Simulation summary

RPBE+SOC gives a film with its surfaces parallel to the (11-20) planes of rhodium metal (about 8 Å thick) a calculated band gap Eg of 0.00 eV. HSE06@PBE predicts that the (001) BaAg2SnSe4 surface (I222, no. 23) (4.3 Å film) has a calculated band gap Eg of 2.50 eV. Experiment gives bulk BaAg2SnSe4 (I222) a band gap of 1.42 eV (298 K, diffuse reflectance). HSEsol predicts that a film with its surfaces parallel to the (001) planes of thorium digermanide (about 10 Å thick, with Sc for the outermost Th) has a calculated band gap Eg of 0.00 eV. HSE06@PBE predicts that Rh2O3(II)-type indium(III) oxide has a calculated band gap Eg of 2.49 eV. As measured, In2O3 (bixbyite) has a band gap of 2.7 eV (approximate, at zone centre, ARPES). PBE+D3(BJ) predicts that the (100) Ag2InAlSe4 surface (I-4, no. 82) (12.0 Å film) has a calculated band gap Eg of 0.44 eV. optB86b-vdW predicts that the (11-20) surface of Sn3SSeTe (P3m1) (8.5 Å film) has a calculated band gap Eg of 0.82 eV. HSE06@PBE predicts that a 2D sheet of CdI2-type germanium diiodide (2 layers) has a calculated band gap Eg of 2.74 eV. In the lab, bulk GeI2 (P-3m1) shows a band gap of 2.59 eV (optical measurement). HSE06@PBE predicts that a sheet of BN (Fmm2) (2 layers) has a calculated band gap Eg of 5.40 eV. As measured, BN (hexagonal, P63/mmc) has a band gap of 5.9 eV (monolayer, 298 K, approximate value).